Simulation summary

When Ga5P2As2Sb (space group R3m) (-0.8% biaxial strain in the (10-10) plane) is calculated with PET-MAD-S 1.6+D3(BJ) (machine-learned potential), the ΔE vs. the undeformed cell is 1.195 meV per atom and the average of the two in-plane principal stresses (tension taken as positive) is -1.113 GPa. We ran PBEsol on Ca₂NBr (space group R-3m, #166) and found that its lowest ω_opt(Γ) (< 0 if imaginary) is 96.90 cm-1, its orientationally averaged electronic relative permittivity ε_r,∞ is 5.096, its directionally averaged long-wavelength refractive index is 2.257 and its refractive index difference n_e − n_o is -0.031. We ran LDA on SnZrSr₂O₆ (space group P4/mbm, #127) (remark: doubtful: it includes the strain energy of another functional's geometry) and found that its configurational energy (I4/m ordering taken as zero) is 9.601 meV per atom. When In₂NP (space group P-4m2, #115) (at the lattice parameters of In₂NAs) is calculated with HSE06, the calculated E_g is 0.0 eV. We ran GW (G0W0 from PBE) on rutile HfO₂ and found that its calculated E_g is 5.7 eV. In the lab, HfO2 (phase not stated) shows a band gap of 5.8 eV (approximate). When TiO2 (space group Pnma) (+2.25% shear strain between [100] and [010]) is calculated with PBEsol (remark: without LO-TO splitting), the highest optical phonon frequency at Γ is 1007 cm-1. In the lab, unstrained TiO2 (rutile, P42/mnm) shows a highest zone-centre phonon of 826 cm⁻¹ (Raman). We ran PBEsol on Al₄Sb₃As (space group P-43m, #215) and found that its effective mass of electrons is 0.17 m_e. We ran r2SCAN on WTaS4 (space group P-6m2) and found that its average DOS within approximately ±0.2 eV of the Fermi level is 0.374 states/eV per atom. When Ni₃PdGe₂Si₂ (space group Pm, #6) ((010) biaxial strain, ε = -1.5%) is calculated with PBE, the average DOS within approximately ±0.2 eV of the Fermi level is 0.286 states/eV per atom, the ΔE vs. the undeformed cell is 3.406 meV per atom and the average of the two in-plane principal stresses (tension taken as positive) is -2.603 GPa. When AlIn₂P₂As (space group P3m1, #156) ((0001) biaxial strain, ε = +3%) is calculated with SevenNet-0 (machine-learned potential), the volume is 26 Å³/atom. We ran PBE on Al₄NAs₃ (space group Cmmm, #65) and found that its volume is 16 Å³/atom. We ran PET-OMat-S (machine-learned potential) on GaAlNSb (space group Pm) (remark: without LO-TO splitting) and found that its highest optical phonon frequency at Γ is 613 cm-1. We ran LDA on GaBN₂ (space group P-62m, #189) and found that its hole effective mass (harmonic mean over directions) is 1.101 m_e. When CoP4 (space group Immm) (at 3 GPa) is calculated with PBEsol, the calculated E_g is 0.0 eV. When Ti2MoFe (space group P2/m) is calculated with EAM (force field) (remark: doubtful: it relaxed to a cell whose proportions differ from the given one's by over 8%), the volume is 15 Å³/atom. We ran MACE-MPA-0+D3(BJ) (machine-learned potential) on Ba₂OI₂ (space group Ibam, #72) and found that its volume is 35 Å³/atom.